DFT results

formula & symmetry & method & remark & result & measured \\
\hline
Mn$_2$SiTe$_4$ & Pccm & r²SCAN+rVV10 & - & maximum local moment m$_{max}$ 4.23 μB; saturation magnetisation μ_0M_s 0.00 T; energy change from FM to the most stable non-FM ordering -306 meV per magnetic atom & - \\
VOSe & P2/m & r²SCAN+rVV10 & the magnetic order is undecided & maximum local moment m$_{max}$ 1.35 μB; saturation magnetisation μ_0M_s 0.26 T; absolute spin polarisation at the Fermi level 58 %; energy change from FM to the most stable non-FM ordering 1 meV per magnetic atom & - \\
Cr$_4$InCuS$_8$ & F-43m & r²SCAN & - & maximum local moment m$_{max}$ 2.70 μB; saturation magnetisation μ_0M_s 0.00 T; energy change from FM to the most stable non-FM ordering -3 meV per magnetic atom & ordered moment 2.54 μB (A-site ordered spinel (breathing pyrochlore), for Cr, 2 K, powder neutron diffraction) \\
Sn$_2$NiCo$_3$ & P-3 & r²SCAN & the magnetic order is undecided & maximum local moment m$_{max}$ 1.97 μB; saturation magnetisation μ_0M_s 0.68 T; absolute spin polarisation at the Fermi level 39 %; energy change from FM to the most stable non-FM ordering 0.0 meV per magnetic atom & - \\